First-principles data

Formula & Symmetry & Case & Theory & Remark & Result & experimental value \\
\hline
ordered Cd$_{0.5}$Zn$_{0.5}$S$_{0.5}$Se$_{0.5}$ & R3m & biaxial ε$_{∥}$ = +1%, (0001) plane & r2SCAN meta-GGA & - & average volume per atom 24 Å3/atom & - \\
FeH$_{2}$O$_{2}$ & - & 2D slab, strained +1% along both in-plane axes & r2SCAN meta-GGA & - & VBM depth below vacuum 1.3 eV & - \\
CuCl2 & - & sheet, -1.5% uniaxial strain in its plane, at right angles to a shortest lattice vector & PBEsol+U & doubtful: it relaxed to a cell whose proportions differ from the given one's by over 8% & VBM depth below vacuum 7.0 eV & - \\
Ge$_{2}$Sc$_{2}$Te$_{5}$ & P$\bar{3}$m1 & biaxial ε$_{∥}$ = -1.6%, (10$\bar{1}$0) plane & HSE06 hybrid DFT & - & computed direct gap E$_{g}$,dir 0.866 eV & - \\
rhombohedral YOF & R-3m & +1.2% biaxial strain in the (0001) plane & PET-MAD-S 1.6 (machine-learned potential) & - & average volume per atom 13 Å3/atom & unstrained YOF (R-3m): volume = 13.10 Å³/atom (diffraction) \\
Al$_{3}$Rh & Pm$\bar{3}$m & uniaxial [111] strain of -1% & DFT (PBE) & - & average volume per atom 14 Å3/atom & - \\
MoS$_{3}$SeTi & P3m1 & - & LDA (VWN) & doubtful & near-Fermi-level density of states (DOS, window half-width ≈ 0.2 eV) 0.215 states/eV per atom & - \\
GeO$_{8}$Zr$_{3}$ & Pmmm & cell parameters taken from HfZr$_{3}$O$_{8}$ & PBE0 & - & computed E$_{g}$ 3.0 eV & - \\